Simulation summary

1. Th2Se5 [Pbcn]: vdW-DF2 enthalpy of formation -1.56 eV/atom
2. GdB6 [Pm-3m]: optB86b-vdW (remark: in its own antiferromagnetic order) net spin moment 0.00 Bohr magnetons per atom
3. Cs2AgInCl6 double perovskite: optB86b-vdW calculated minimum direct band gap 0.89 eV
4. zinc-blende AgI: PBE cell volume per atom 36.4 Å^3/atom [observed: volume 34.31 Å³/atom (diffraction)]
5. Y3Fe5O12 [Ia-3d]: revPBE C33 218 GPa, C44 64.5 GPa, C66 64.5 GPa [observed: C44 76.4 GPa (garnet, single crystal, 300 K)]
6. vysotskite (PdS) [P4_2/m]: PBEsol lattice constant a 6.403 Å, lattice constant c 6.579 Å [observed: a = 6.429, c = 6.611 Å (tetragonal, single crystal, X-ray diffraction)]
7. pyrochlore La2Hf2O7: rVV10 enthalpy of formation -3.77 eV/atom
8. strontianite (SrCO3): BLYP G_iso 27.5 GPa, isotropic Young's modulus 70.5 GPa, isotropic Poisson's ratio 0.281, C11 70.7 GPa, C12 27.0 GPa, C13 34.1 GPa [observed: shear modulus 31 GPa (Brillouin scattering)]